DFT results

As measured, ZnSnSb2 (I-42d) has a band gap of 0.4 eV. When chalcopyrite-type zinc tin antimonide is calculated with r2SCAN, the calculated minimum direct band gap is 0.176 eV.
When scheelite-type BaWO4 (space group I41/a) is calculated with evGW0@r2SCAN, the calculated minimum direct band gap is 7.487 eV.
When In4AlSb4As (space group I-4m2) is calculated with B1WC, the calculated minimum direct band gap is 0.434 eV.
When Cu2HfTe3 (space group C2/m) (-1.2% uniaxial strain along [100]) is calculated with BEEF-vdW, the calculated minimum direct band gap is 0.417 eV.